Simulation summary

4H-Ge [P63/mmc] (-2% biaxial strain in the (0001) plane) was studied in GGA-PBEsol, where its a equals 3.937 Å, its cell length c equals 13.25 Å, its density equals 5.426 g/cm³, its average nearest-neighbor distance equals 2.428 Å, its shortest center-to-vertex distance in the Ge coordination polyhedron equals 2.428 Å and its maximum first-shell Ge–neighbour separation r_max equals 2.470 Å. In experiments on unstrained Ge (4-layer polytype, P63/mmc), a = 3.99, c = 13.107 Å (powder X-ray diffraction refinement). In experiments on unstrained Ge (Fd-3m), the density is 5.323 g/cm³ (at STP).
A sheet of GeSb2Se2Te2 (+1.2% biaxial strain in its plane) was studied in GGA-PBEsol (remark: doubtful), where its E_vac − E_VBM equals 4.5 eV.
rock-salt PbSe [Fm-3m, No. 225] was studied in LDA, where its computed minimum vertical band gap equals 0.245 eV. Measurements on PbSe (Fm-3m) find a smallest direct gap of 0.29 eV (rocksalt, 300 K).
Within GGA-PBEsol, Li2Nb2O3Te3 [R3] is found to have a computed energy gap of 0.0 eV.
orthorhombic Ta2NbSi6 [C222, No. 21] (+2.4% [010] uniaxial strain) was studied in GGA-PBEsol, where its average volume per atom equals 15 Å³ per atom.
Within GGA-PBEsol, HfTa3O8 [Pmmm] (-1.5% uniaxial strain along [010]) is found to have a maximum first-shell O–neighbour separation r_max of 2.088 Å and a mean transverse strain ε_trans of 0.422 %.
tetragonal MnFePt [I4mm, No. 107] was studied in GGA-PBE, where its density of states within about 0.4 eV of the Fermi energy equals 1.060 states/eV per atom and its maximum local spin moment equals 3.055 Bohr magnetons.
ErZrC4 [Pmmm] was studied in GGA-PBEsol, where its density equals 8.311 g/cm³, its average nearest-neighbor distance equals 1.887 Å, its a equals 2.705 Å, its length of lattice vector b equals 3.682 Å, its cell length c equals 6.148 Å and its ⟨d⟩ from the Zr site to its 12 NNs equals 2.409 Å.
Within MACE-MPA-0 (machine-learned potential), tetragonal LiReSbBi [I4/mmm, No. 139] is found to have an average volume per atom of 22 Å³ per atom.
Within GGA-PBE, cubic ordered Sn0.125Si0.875 [P-43m, No. 215] is found to have an average volume per atom of 22 Å³ per atom.
cubic PtZnSi [F-43m, No. 216] was studied in rVV10, where its density of states within about 0.2 eV of the Fermi energy equals 0.393 states/eV per atom and its Fermi-surface average of v_F equals 10.02 10⁵ m/s.
Within LDA, trigonal PtReSe4 [P3m1, No. 156] is found to have a density of states within about 0.2 eV of the Fermi energy of 0.602 states/eV per atom, a spin polarization near E_F of 66.81 % and a maximum local spin moment of 0.727 Bohr magnetons.
Within GGA-PBEsol, tetragonal Fe3Co2Pd [P4/mmm, No. 123] (remark: doubtful: it includes the strain energy of another functional's geometry) is found to have an E_form of 0.0 eV per atom.
Within GGA-PBE, tetragonal KCuO [P4/mmm, No. 123] (remark: doubtful) is found to have a direction-averaged hole mass m_h (harmonic mean) of 1.623 m0.
Within WC, trigonal AlAsO4 [P3_121, No. 152] (+1% (0001) biaxial strain) is found to have a computed minimum vertical band gap of 3.647 eV.
trigonal HfTaV4N6 [P3m1, No. 156] (-2.4% (10-10) biaxial strain) was studied in revPBE, where its density of states within about 0.4 eV of the Fermi energy equals 0.631 states/eV per atom.
Within rev-vdW-DF2, monoclinic WSSe [Cm, No. 8] (+3% [010] uniaxial strain, lateral dimensions fixed) is found to have a computed minimum vertical band gap of 1.431 eV. Experiment gives WSSe (alloy, P63/mmc) an optical gap of 1.77 eV (1 layer, micro-photoluminescence peak).
Within PBE+D3(BJ), trigonal Hf2ZrVSe8 [P-3m1, No. 164] (-1% (0001) biaxial strain) is found to have a density of states within about 0.4 eV of the Fermi energy of 0.325 states/eV per atom, a spin polarization near E_F of 48.30 %, a maximum local spin moment of 1.195 Bohr magnetons, an elastic strain energy of 1.734 meV per atom and an average in-plane normal stress (+ tensile, − compressive) of -1.253 GPa.
monoclinic HgZn4S3Se2 [Cm, No. 8] (-1% (0001) biaxial strain) was studied in Stillinger-Weber (force field), where its average volume per atom equals 22 Å³ per atom.
Within GGA-PBE, CoAl [P213] (-1% uniaxial strain along [001]) is found to have a density of states within about 0.2 eV of the Fermi energy of 0.784 states/eV per atom, an elastic strain energy of 0.882 meV per atom and a σ (uniaxial, tension positive) of -2.530 GPa.
orthorhombic LuSc2N3 [Immm, No. 71] (+2.4% [001] uniaxial strain, lateral dimensions fixed) was studied in MACE-MPA-0 (machine-learned potential) (remark: without LO-TO splitting), where its maximum zone-center phonon frequency (no LO-TO splitting) equals 527 cm^-1.
Within GGA-PBEsol, tetragonal SrHfSb2Te2 [P4mm, No. 99] (-1.5% (100) biaxial strain) is found to have a lowest Γ-point phonon frequency excluding acoustic modes (imaginary reported as negative) of 47.95 cm^-1.
Within PW91, tetragonal Y2AgGa [P4/mmm, No. 123] (under an applied pressure of 6 GPa) is found to have a density of states within about 0.2 eV of the Fermi energy of 0.636 states/eV per atom.
Within GGA-PBE, cubic K2NiF6 [Fm-3m, No. 225] is found to have an average volume per atom of 16 Å³ per atom.